Simulation summary

Q: What does DFT (PBE) give for Hg substituting for In in Sc3InN4 in I4/mmm (1 in 4)?
A: The a-axis lattice constant is 4.559 Å, the lattice parameter c is 9.247 Å, the mean distance between the dopant and its 6 nearest neighbours is 2.388 Å and the relative change in volume per atom is 0.702 %.

Task: estimate the DFT (r2SCAN) result for the VNbO4(100) surface in I-4m2, No. 119 (5.8 Å thick film).
Answer: vacuum work function 4.22 eV

Task: estimate the PBE+D3(BJ) result for neutral antisite S on the Mo sublattice (S_Mo) in ZrMoS4 in Pmma, No. 51 (24-site supercell, all Δμ = 0 relative to the elemental phases).
Answer: ΔEf 3.59 eV

Q: What does DFT (PBE) give for In2Al3As3P2 in Imm2, No. 44?
A: The calculated band gap is 0.98 eV.

Task: estimate the DFT (PBE) result for a Sc atom occupying a Ti lattice site (Sc_Ti) (site 2 of 2) in HfWTi2O8 in Cmm2, No. 35 (1 out of 4).
Answer: substitutional energy -1.59 eV

Task: estimate the DFT (r2SCAN) result for a (10-10)-cut slab of WMoGe2 (approximately 8 Å thick).
Answer: D(E) averaged from about 0.2 eV below to about 0.2 eV above EF 0.658 states/eV per atom

Q: What does SevenNet-0 (machine-learned potential) give for F substituting for O (site 2 of 4) in Ba2SrZr2SnO9 in Cmmm (1 in 18)?
A: The substitutional energy is -0.18 eV.

Q: What does SCAN give for a neutral Al vacancy defect (v_Al) (site 2 of 2) in MgAl3B8 in P6/mmm, No. 191 (supercell size: 48 atoms)?
A: The D(E) averaged from about 0.4 eV below to about 0.4 eV above EF is 0.097 states/eV per atom.

Q: What does TPSS give for InAlN2 in P3m1, No. 156?
A: The hole conductivity effective mass (directional harmonic mean) is 0.351 m_0.

Q: What does DFT (PBEsol) give for FeRu in Fd-3m (remark: not the ground state)?
A: The a-axis lattice constant is 7.295 Å, the density is 10.74 g cm⁻³, the mean nearest-neighbor separation is 2.579 Å and the minimum atomic pair distance r_min is 2.579 Å.

Q: What does DFT (LDA) give for CoIr in P4/mmm, No. 123?
A: The D(E) averaged from about 0.4 eV below to about 0.4 eV above EF is 1.377 states/eV per atom, the degree of spin polarisation around EF is -1.87 %, the maximum atom-resolved spin moment is 0.586 μB, the Hill-averaged shear modulus GH is 199.1 GPa, the Young's modulus (Voigt–Reuss–Hill average) is 502.1 GPa and the VRH Poisson's ratio is 0.261.

Task: estimate the DFT (PBEsol) result for a neutral N interstitial in TlInN2 in P3m1 (32-atom cell) (remark: doubtful: the moment doesn't fit the electron count, so bands are partly filled on this k-mesh).
Answer: cell spin magnetic moment 1.725 μB and maximum atom-resolved spin moment 0.325 μB

Q: What does DFT (PBE) give for the (010) surface of Pt2SiGe in Pmc21 (18.3 Å film)?
A: The calculated band gap is 0.00 eV.

Q: What does PBE+D3(BJ) give for a N atom occupying a S lattice site (N_S) (next to 3 Nb) in NbWS2Se2 in P3m1, No. 156 (1 out of 8)?
A: The substitutional energy is 1.27 eV.

Q: What does r²SCAN+D3(BJ) give for As substituting for Se (site 1 of 2) in In8TeSSe6 in R3m (1 in 12)?
A: The a-axis lattice constant is 8.134 Å, the lattice parameter c is 25.01 Å, the mean distance between the dopant and its 3 nearest neighbours is 2.580 Å and the relative change in volume per atom is -0.770 %.

Task: estimate the PET-OMat-S+D3(BJ) (machine-learned potential) result for hexagonal GaS.
Answer: volume 21.5 Å³ per atom
In the lab, it shows a volume of 21.57 Å³/atom (diffraction).

Task: estimate the DFT (r2SCAN) result for MgZnO2 in P-6m2.
Answer: a-axis lattice constant 3.472 Å and lattice parameter c 4.276 Å

Task: estimate the DFT (PBEsol) result for the TaNbAl6(010) surface in C2/m, No. 12 (3.8 Å thick film).
Answer: mean nearest-neighbor separation 2.651 Å, vertical distance between the film's topmost and bottommost nuclei 1.921 Å and minimum atomic pair distance r_min 2.623 Å

Q: What does PET-OMAD-S (machine-learned potential) give for AlIn5P5As in P1, No. 1?
A: The Hill-averaged shear modulus GH is 30.31 GPa, the Young's modulus (Voigt–Reuss–Hill average) is 78.66 GPa, the highest phonon frequency at q = 0 for the cell used in the calculation is 399.1 cm^-1, the enthalpy of mixing ΔH_mix from the R3 end members In6P5As and Al6P5As is 3.935 meV atom⁻¹, the VRH Poisson's ratio is 0.298 and the Vickers hardness predicted by an empirical model is 4.576 GPa.

Task: estimate the PW91 result for Mo2CuNiAl8 in P4/mmm, No. 123.
Answer: calculated band gap 0.00 eV

Task: estimate the PBE+rVV10L result for the (001) surface of rock-salt BaSe in Fm-3m (6.6 Å film).
Answer: electron affinity (EA) 2.16 eV
As measured, BaSe (cubic, Fm-3m) has an electron affinity of 0.95 eV (298 K).

Q: What does GLLB-SC give for a (100) film of ZrO2 (about 9 Å thick, with Ti for the outermost Zr)?
A: The calculated band gap is 3.39 eV.

Task: estimate the DFT (PBEsol) result for Na3Cl2Br in C2/m, No. 12.
Answer: ε∞ (isotropic average) 2.690 and long-wavelength index of refraction (isotropic average) 1.640

Task: estimate the hybrid DFT (HSE06) result for a Sb atom occupying a Se lattice site (Sb_Se) (next to 3 Hg and 1 Zn) in HgZnSe2 in P3m1, No. 156 (1 out of 16).
Answer: calculated electronic gap between occupied and empty levels 0.000 eV